First-principles data

At the AM05 level, AuZn3 in Pm-3m shows a calculated band gap of 0.00 eV. Experimentally, AuZn3 (primitive cubic, Pm-3n) has a band gap of 0 eV (a metal, no gap).
At the GW (G₀W₀@PBE) level, ScPdSb in No. 216 (lattice fixed to that of ScNiSb) shows a calculated band gap of 0.54 eV. Experiment gives unstrained ScPdSb (F-43m) a band gap of 0.23 eV.
At the SCAN level, In₆Sn in No. 12 (+0.75% equibiaxial strain in (001)) shows a calculated band gap of 0.00 eV.
According to PBE0, Bi₂Sb₄Se₂Te₇ in No. 12 (under uniaxial strain of +2.4% in the [010] direction) (remark: doubtful: the step to a band edge, which was taken from another method's bands, may not hold here) has a calculated band gap of 0.00 eV.